Calculated properties

formula & space group & system & theory & remark & result & experiment \\
\hline
NaCl-type hafnium monoboride & - & - & revPBE & - & N(E) within ~0.2 eV of E$_F$ 0.563 states/eV per atom; average v$_F$ 6.706 10⁵ m/s & - \\
ZnSnO3 & R32 & - & PBE+D3(BJ) & - & formation energy -1.5 eV atom⁻¹ & - \\
CSiO4 & F-43m & - & PBE+rVV10L & - & computed minimum direct band gap 5.580 eV & - \\
MnCu2 & Pnma & +3% uniaxial strain along [100] & SevenNet-0 (machine-learned potential) & doubtful: it relaxed to a cell whose proportions differ from the given one's by over 8% & average volume per atom 13 A^3/atom & - \\
orthorhombic Hf$_2$W & Cmmm & - & DFT-PBEsol & - & average volume per atom 19 A^3/atom & - \\
tetragonal O$_8$TiZr$_3$ & P-4m2 & P = 2.5 GPa & rigid-ion Morse (force field) & doubtful & average volume per atom 11 A^3/atom & - \\
orthorhombic AsGaIn$_3$P$_3$ & Pmm2 & - & DFT (LDA) & - & computed minimum direct band gap 0.260 eV & - \\
Hf3TiO8 & P-4m2 & - & DFT-PBE & - & formation energy -3.2 eV atom⁻¹ & - \\
monoclinic CrO$_6$W & P2$_1$/m & (001) plane strained biaxially by +1% & DFT (LDA) & - & effective mass of electrons 1.22 m0 & - \\
orthorhombic TaTiW & Imma & -3.6% [001] uniaxial strain, lateral dimensions fixed & DFT-PBEsol & - & N(E) within ~0.2 eV of E$_F$ 0.882 states/eV per atom; strain energy per atom 21.94 meV/atom; axial stress under uniaxial loading (tensile positive) -12.20 GPa & - \\
monoclinic O$_7$SiSnY$_2$ & Cm & - & DFT-PBE & doubtful & orientationally averaged effective hole mass (harmonic average) 3.664 m0 & - \\
trigonal CGe$_4$Sn$_3$ & P3m1 & (10-10) plane strained biaxially by -2.25% & DFT-PBE & - & average volume per atom 24 A^3/atom & - \\
γ-CuTi & P4/nmm & P = 3 GPa & PET-MAD-S 1.6 (machine-learned potential) & without LO-TO splitting & highest phonon wavenumber at q = 0 (without LO–TO splitting) 313 cm^-1 & - \\
monoclinic IrNi$_3$Si$_4$ & Cc & uniaxially strained by -0.8% along [001] & DFT-r2SCAN & - & computed E$_g$ 0.0 eV & - \\
orthorhombic Co$_5$Fe$_6$Ni & Pmmm & - & MACE-MPA-0 (machine-learned potential) & without LO-TO splitting & highest phonon wavenumber at q = 0 (without LO–TO splitting) 265 cm^-1 & - \\
DyLaRu6C4 & P6/mmm & +1.2% biaxial strain in the (11-20) plane & PET-OMat-S (machine-learned potential) & - & average volume per atom 13 A^3/atom & - \\
β-disodium disulfide & - & (0001) plane strained biaxially by +0.5% & GW (G0W0@PBE) & - & computed E$_g$ 3.0 eV & - \\
tetragonal O$_6$Pb$_2$SnTi & P4/mmm & - & DFT-PBE & - & formation energy -1.8 eV atom⁻¹ & - \\
2H-aluminum monophosphide & - & uniaxially strained by -1% along [1-100] & PET-OMAD-S (machine-learned potential) & - & average volume per atom 20 A^3/atom & - \\
tetragonal INdO & P4/nmm & - & PBE+D3(BJ) & - & largest atomic spin magnetic moment 2.873 Bohr magnetons & - \\
HfSSeSn$_2$Te$_4$ & - & 2D sheet & DFT-PBE & - & formation energy -0.4 eV atom⁻¹ & - \\
rhombohedral Pb$_2$SeTe & R-3m & - & WC & - & computed minimum direct band gap 0.547 eV & PbSe0.5Te0.5 (alloy, Fm-3m): band gap = 0.3 eV (300 K, optical gap) \\
cubic Ba$_2$O$_6$PbZr & Fm-3m & - & DFT-r2SCAN & - & effective mass of electrons 0.37 m0 & - \\
orthorhombic Hf$_2$KLaO$_6$ & Amm2 & - & HSE06@PBE & - & computed minimum direct band gap 5.735 eV & - \\
3R-moly disulfide & R3m & (0001) plane strained biaxially by -0.5% & DFT-r2SCAN & - & effective mass of electrons 0.59 m0 & MoS2 (P63/mmc): electron mass = 0.85 m_e (approximate, electron-doped surface layer, density of order 1e13 cm-2, ARPES) \\
monoclinic gallium sesquiselenide & - & (001) plane strained biaxially by -2.25% & PET-MAD-S 1.6 (machine-learned potential) & - & strain energy per atom 6.988 meV/atom; average in-plane stress (σ$_{xx}$ + σ$_{yy}$)/2 (tensile > 0) -2.124 GPa & - \\
monoclinic tetratantalum hafnium pentacarbide & C2/m & - & DFT-PBEsol & - & average volume per atom 11 A^3/atom & - \\
TiSiC2 & Cm & at 3 GPa & DFT-r2SCAN & - & orientationally averaged effective hole mass (harmonic average) 0.839 m0 & - \\
trigonal S$_3$SeW$_2$ & P3m1 & (0001) plane strained biaxially by -0.5% & HSE06@PBE & - & computed E$_g$ 1.3 eV & - \\
SSe$_3$SiSn & - & 2D sheet, ε$_{biax}$ = +2.4% in plane & DFT-r2SCAN & - & computed E$_g$ 0.4 eV & - \\
Pb4Zr2Sb2O13 & Imm2 & -1.2% uniaxial strain along [100] & PBE0@PBE & - & computed E$_g$ 3.2 eV & - \\
Ta3Si5C8 & P-4 & - & PET-OMAD-S (machine-learned potential) & without LO-TO splitting & highest phonon wavenumber at q = 0 (without LO–TO splitting) 794 cm^-1 & - \\